HSE06 predicts that CaV$_4$O$_6$ (P2$_1$/m) has a calculated band gap of 0.50 eV.
HSE06 predicts that calcium ferrite-type CaAl$_2$O$_4$ (Pnma) has a calculated band gap of 6.75 eV.
r2SCAN predicts that Bi2NbO5F (Pca21) has a calculated band gap of 2.71 eV.
HSE06 predicts that SmN (Fm-3m) (remark: 4f levels left out) has a calculated band gap of 0.66 eV. When SmN (Fm-3m) is measured, the optical gap is 1.3 eV (give or take 0.1, at an unstated temperature, by optical reflection and transmission, on a polycrystalline film).